DFT results

According to PET-MAD-S 1.6 (machine-learned potential), Zn3SSeTe (Imm2) (+3% uniaxial strain along [010]) has a volume of 23.7 Å³/atom.
At the MACE-MPA-0 (machine-learned potential) level, NiCuAl (Imma) (at 4.5 GPa) shows a volume of 12.3 Å³/atom.
At the MACE-MPA-0 (machine-learned potential) level, MnIrBi3 (Cmmm) (remark: doubtful: it relaxed to a cell whose proportions differ from the given one's by over 8%) shows a volume of 26.2 Å³/atom.
At the DFT-HSE06 level, Na$_4$ZnP$_2$ (R$\bar{3}$m) shows a calculated electronic band gap of 1.60 eV.
According to MS-B86bl, Ca3SiO (Imma) (-1% uniaxial strain along [100]) has a volume of 21.5 Å³/atom. When unstrained Ca3SiO (Pnma) is measured, the volume is 20.98 Å³/atom (diffraction).
According to DFT-PBEsol, Pr$_2$ZnSi (P4/mmm) has a volume of 22.1 Å³/atom.
According to HSEsol, Rb2SnBr2I2 (I4/mmm) has a calculated electronic band gap of 1.48 eV.
According to DFT-HSE06, WTe$_2$ (P$\bar{6}$m2) (-1.5% biaxial strain in the (0001) plane) has a calculated smallest valence-to-conduction band gap at the same k-point of 1.593 eV.